SOGGA predicts that CaNiC (No. 131) (remark: without LO-TO splitting) has a highest-frequency Γ mode without LO–TO splitting of 864 cm-1.
PET-OMat-S (machine-learned potential) gives Hf2ZnN (R-3m) (-1.2% biaxial strain in the (0001) plane) (remark: without LO-TO splitting) a highest-frequency Γ mode without LO–TO splitting of 537 cm-1.
PET-MAD-S 1.6 (machine-learned potential) gives NbWB (No. 63) (remark: without LO-TO splitting) a highest-frequency Γ mode without LO–TO splitting of 592 cm-1.
LDA gives TaP (No. 109) (-1.6% (001) biaxial strain) (remark: without LO-TO splitting) a highest-frequency Γ mode without LO–TO splitting of 418 cm-1. In experiments on unstrained TaP (I41md), the highest zone-centre phonon is 411 cm⁻¹ (single crystal, Raman at room temperature).
r2SCAN gives NbMo₂C₂N (No. 38) (remark: without LO-TO splitting) a highest-frequency Γ mode without LO–TO splitting of 631 cm-1.
HSE06+D3 predicts that AlAsSnSe (P3m1) (remark: without LO-TO splitting) has a highest-frequency Γ mode without LO–TO splitting of 374 cm-1.
PBEsol gives In₂Al₂Sb₃As (No. 160) (remark: without LO-TO splitting) a highest-frequency Γ mode without LO–TO splitting of 346 cm-1.
LDA predicts that Sn₅S₂Te₃ (No. 8) (+2% (001) biaxial strain) (remark: without LO-TO splitting) has a highest-frequency Γ mode without LO–TO splitting of 216 cm-1.
HSE06 predicts that TiPt6Pd (P4/mmm) (remark: without LO-TO splitting) has a highest-frequency Γ mode without LO–TO splitting of 203 cm-1.
r2SCAN predicts that BaFe₂PAs (No. 107) (-1.5% axial strain in the [100] direction) (remark: without LO-TO splitting) has a highest-frequency Γ mode without LO–TO splitting of 427 cm-1.
MACE-MPA-0 (machine-learned potential) predicts that V₄MoAl (No. 123) (P = 2 GPa) (remark: without LO-TO splitting) has a highest-frequency Γ mode without LO–TO splitting of 341 cm-1.
PBEsol gives Ru₅Ge₂Si₃ (No. 123) (remark: without LO-TO splitting) a highest-frequency Γ mode without LO–TO splitting of 450 cm-1.
HSE06 predicts that SrInF₆ (No. 225) (remark: without LO-TO splitting) has a highest-frequency Γ mode without LO–TO splitting of 520 cm-1.
MACE-MPA-0 (machine-learned potential) gives In₂CO (No. 122) (remark: without LO-TO splitting) a highest-frequency Γ mode without LO–TO splitting of 548 cm-1.
r2SCAN predicts that Ti₆PdIn (No. 200) (remark: without LO-TO splitting) has a highest-frequency Γ mode without LO–TO splitting of 316 cm-1.
r2SCAN predicts that infinite-layer CaCuO₂ (remark: without LO-TO splitting) has a highest-frequency Γ mode without LO–TO splitting of 600 cm-1. In experiments on CaCuO2 (infinite-layer, P4/mmm), the highest zone-centre phonon is 573 cm⁻¹ (film, 300 K, infrared reflectivity).
LDA gives Al₂PAs (No. 160) (remark: without LO-TO splitting) a highest-frequency Γ mode without LO–TO splitting of 427 cm-1.
PET-OMAD-S (machine-learned potential) predicts that Na₂SnZrTe₄ (No. 10) (remark: without LO-TO splitting) has a highest-frequency Γ mode without LO–TO splitting of 193 cm-1.
r2SCAN predicts that η-Hf₃N₂ (remark: without LO-TO splitting) has a highest-frequency Γ mode without LO–TO splitting of 520 cm-1.
MACE-MPA-0 (machine-learned potential) predicts that Ca₄Pt₂FeNiN₂ (No. 139) ((001) plane strained biaxially by +1.6%, remaining dimensions unchanged) (remark: without LO-TO splitting) has a highest-frequency Γ mode without LO–TO splitting of 763 cm-1.
r2SCAN gives cubic MnZrF6 (Fm-3m) (-0.5% biaxial strain in the (001) plane) (remark: without LO-TO splitting) a highest-frequency Γ mode without LO–TO splitting of 647 cm-1.
PBEsol gives θ-TaN (P-6m2) (+1.5% biaxial strain in the (10-10) plane) (remark: without LO-TO splitting) a highest-frequency Γ mode without LO–TO splitting of 522 cm-1.
PBEsol predicts that Cs2MgH4 (I4/mmm) (+2.4% biaxial strain in the (100) plane, other dimensions held) (remark: without LO-TO splitting) has a highest-frequency Γ mode without LO–TO splitting of 999 cm-1.
PBEsol gives Cs₂PtCl₂Br₂ (No. 25) (-2% (001) biaxial strain) (remark: without LO-TO splitting) a highest-frequency Γ mode without LO–TO splitting of 314 cm-1.